Calculated properties

Formula; Symmetry; Case; Functional; Remark; Result; experiment
monoclinic Ge3Pt4; C2/m; -; GGA-PBEsol; -; density of states within about 0.2 eV of the Fermi level 0.390 states/eV per atom; -
trigonal Mo3SeTe7W; P3m1; -0.75% (0001) biaxial strain; r2SCAN+rVV10; -; "hole mass (harmonic mean over directions) 1.540 m_e; energy relative to the unstrained cell 1.462 meV/atom; mean in-plane stress, positive in tension -1.263 GPa"; -
Cu2ZnGeSe4; I-4; -4.5% biaxial strain in the (100) plane; CHGNet 0.3.0 (machine-learned potential); -; volume 22.0 Å³/atom; unstrained Cu2ZnGeSe4 (I-42m): volume = 21.73 Å³/atom (diffraction)
1T-PdSe2; P-3m1; at 3 GPa; optB88-vdW; doubtful; mean Fermi velocity 5.279 10⁵ m/s; -
Sn3SSe5; P3m1; -; DFT-LDA; doubtful: it includes the strain energy of another functional's geometry; formation energy -0.36 eV/atom; -
PbCl2-type CaF2; -; -; PBE+D3(BJ); -; computed smallest direct gap 7.446 eV; CaF2 (Fm-3m): smallest direct gap = 12.1 eV (far-UV reflectance)
orthorhombic AsGa3NP; Imm2; -; PET-MAD-S 1.6 (machine-learned potential); -; bulk modulus 97 GPa; -
trigonal GaIn3Se4; P3m1; -2% (0001) biaxial strain; PBE+D3(BJ); -; lowest optical phonon at the zone centre (negative if imaginary) 18.74 cm⁻¹; -
tetragonal CuO2Sr; P4/mmm; lattice fixed to that of CaCuO2; MACE-MPA-0 (machine-learned potential); -; "elastic constant C44 82.78 GPa; Poisson's ratio (Hill average) 0.287; longitudinal speed of sound in a polycrystal 7.159 km/s; transverse speed of sound in a polycrystal 3.912 km/s; elastic Debye temperature 565.8 K"; -
AlB5As6; Pm; -; rev-vdW-DF2; -; "shortest distance from As to its first shell of neighbours 2.051 Å; longest distance from As to its first shell of neighbours 2.378 Å"; -
1T-Se2Sn; -; uniaxially strained by +2.25% along [11-20]; revPBE+D3(BJ); -; lowest optical phonon at the zone centre (negative if imaginary) 136.2 cm⁻¹; -
LaTi3Si4; Pm; -3.6% biaxial strain in the (010) plane, other dimensions held; r2SCAN meta-GGA; -; "mean distance to the nearest neighbour 2.507 Å; shortest distance from Si to its first shell of neighbours 2.381 Å; longest distance from Si to its first shell of neighbours 3.044 Å"; -